When Al₄PAs₃ in No. 25 (cell parameters taken from Ga₄PAs₃) is calculated with HLE17, the theoretical electronic band gap is 2.42 eV. When Ba2In2O5 (Ima2) is measured, the optical gap is 2.94 eV (at an unstated temperature, by diffuse reflectance spectroscopy, on a polycrystal). When brownmillerite Ba₂In₂O₅ ((001) in-plane biaxial strain of +2%, no out-of-plane cell relaxation) is calculated with HSE06 hybrid DFT, the theoretical electronic band gap is 2.07 eV.